DFT results

compound & symmetry & case & method & remark & result & experimental value \\
\hline
InAlAsSb & P4/mmm & on the lattice of InGaAsSb & OFR2 & - & calculated band gap 0.00 eV & - \\
Cu6 Mn1 Mo1 & P-6m2, no. 187 & - & HSE06 & not the ground state & average volume per atom 13.1 Å³/atom & - \\
C1 Cl1 N1 & I4mm, no. 107 & at 4 GPa & DD-RSH-CAM & - & calculated band gap 8.26 eV & - \\
Co4 Fe1 Pd1 & P6/mmm, no. 191 & - & PET-OMat-S (machine-learned potential) & - & enthalpy of formation 0.06 eV/atom & - \\
Au2 Nb2 Ta1 & I4/mmm, no. 139 & - & MS-PBEl & - & average volume per atom 17.4 Å³/atom & - \\
LaLiF4 & P4/mmm & - & HSE06 & - & calculated band gap 8.95 eV & - \\
Li1 Ru1 Si1 V1 & F-43m, no. 216 & - & LDA & - & enthalpy of formation -0.54 eV/atom & - \\
Te1 Zn1 & P6422, no. 181 & -2.4% biaxial strain in the (11-20) plane & HSE06 & - & perpendicular strain ε_⊥ along the (11-20) normal 1.964 % & - \\
HgO & P3221 & +0.75% biaxial strain in the (10-10) plane & r²SCAN-L & doubtful & directional harmonic mean hole mass ⟨1/m_h*⟩⁻¹ 2.055 m_0 & - \\
Ta2V3W & R-3m & +2% biaxial strain in the (11-20) plane & PBEsol & - & E_strained − E_unstrained 12.03 meV atom⁻¹; ⟨σ_∥⟩ (tension positive) 6.354 GPa & - \\
Cd4 Hg2 S3 Se3 & P3m1, no. 156 & +1.6% biaxial strain in the (0001) plane & evGW0@r²SCAN & - & calculated band gap 0.77 eV & - \\
MnSi & Pm-3m & - & PBEsol & - & average volume per atom 10.6 Å³/atom & MnSi (P213): volume 11.82 Å³/atom (diffraction) \\
SrZn2PbTe4 & P2/m & - & TASK & doubtful: the gap is so narrow that the bands may be inverted & directional harmonic mean hole mass ⟨1/m_h*⟩⁻¹ 0.254 m_0 & - \\
Au1 Cr2 Ni1 & P4/mmm, no. 123 & -1.2% uniaxial strain along [110] & HSE06 & doubtful & average volume per atom 15.3 Å³/atom & - \\
MoTiSnS6 & P3m1 & - & rev-vdW-DF2 & - & calculated band gap 0.00 eV & - \\
Ag2 O4 Sc1 & I41/a, no. 88 & -1.5% uniaxial strain along [001] & PBEsol & - & E_strained − E_unstrained 1.700 meV atom⁻¹; uniaxial stress (+ tensile, − compressive) -3.156 GPa & - \\
ordered Hg0.25Cd0.75S0.25Te0.75 & R3m, no. 160 & on the lattice of HgZn3STe3 & HSE06 & - & calculated min. direct gap 0.717 eV & - \\
alpha-CF4 & C2/c & at 1 GPa & r²SCAN+D3(BJ) & - & average volume per atom 11.5 Å³/atom & CF4 (C2/c) at ambient pressure: volume 13.28 Å³/atom (diffraction) \\
BaSrCaFeS6 & P42/mmc & - & PBEsol & - & average volume per atom 22.4 Å³/atom & - \\
Al4 O12 Ti3 & R-3, no. 148 & - & HSE06 & - & enthalpy of formation -3.15 eV/atom & - \\
C10H10Br6IN2P & C2/m & - & r²SCAN+D3(BJ) & - & density 2.755 g/cm^3; nearest-neighbor distance averaged over all atoms 1.438 Å; a 13.79 Å; lattice constant b 7.049 Å; c 9.931 Å; conventional-cell β 96.67 ° & - \\
Cs2RhI5 & P4/mmm & - & r2SCAN & doubtful & electronic DOS in a window of about ±0.2 eV centered on the Fermi energy 1.041 states/eV per atom & - \\
Pu & Fddd, no. 70 & +1.2% biaxial strain in the (010) plane & r2SCAN & - & electronic DOS in a window of about ±0.2 eV centered on the Fermi energy 2.013 states/eV per atom; Fermi-surface average of v_F 2.529 10⁵ m/s; E_strained − E_unstrained 6.483 meV atom⁻¹; ⟨σ_∥⟩ (tension positive) 4.852 GPa & - \\
Li2InICl2 & I-42m & - & PBEsol & - & enthalpy of formation -1.36 eV/atom & - \\
Cr3Fe2Pt & P3m1 & - & PBEsol & without LO-TO splitting & highest-frequency Γ mode without LO–TO splitting 336 cm⁻¹ & - \\
K1 Sb1 Sr1 & P63/mmc, no. 194 & - & LDA & - & G_H 19.89 GPa; E_Hill 49.09 GPa; elastic modulus C11 59.25 GPa; elastic modulus C12 26.56 GPa; elastic modulus C13 13.24 GPa & - \\
scheelite-type YVO4 & I41/a, no. 88 & -1.2% biaxial strain in the (100) plane & PET-OMat-S (machine-learned potential) & - & E_strained − E_unstrained 2.261 meV atom⁻¹; ⟨σ_∥⟩ (tension positive) -2.473 GPa & - \\
Bi1 Cu3 & Pmmn, no. 59 & - & r2SCAN & - & average volume per atom 16.1 Å³/atom & - \\
chalcopyrite ZnSnP2 & - & +3% biaxial strain in the (110) plane, other dimensions held & SG4 & - & E_strained − E_unstrained 20.43 meV atom⁻¹; ⟨σ_∥⟩ (tension positive) 4.708 GPa & - \\
Al1 Nb2 W12 & I4/m, no. 87 & - & PBEsol & - & electronic DOS in a window of about ±0.4 eV centered on the Fermi energy 0.564 states/eV per atom & - \\
Al1 W8 & Immm, no. 71 & - & r2SCAN & - & electronic DOS in a window of about ±0.2 eV centered on the Fermi energy 0.538 states/eV per atom & - \\
HfSSe & P63mc & +1.5% uniaxial strain along [1-100], other dimensions held & r²SCAN+rVV10 & - & nearest-neighbor distance averaged over all atoms 2.583 Å; distance from selenium to the closest atom in its first coordination shell 2.668 Å; longest Se bond length in the first coordination shell 2.682 Å & - \\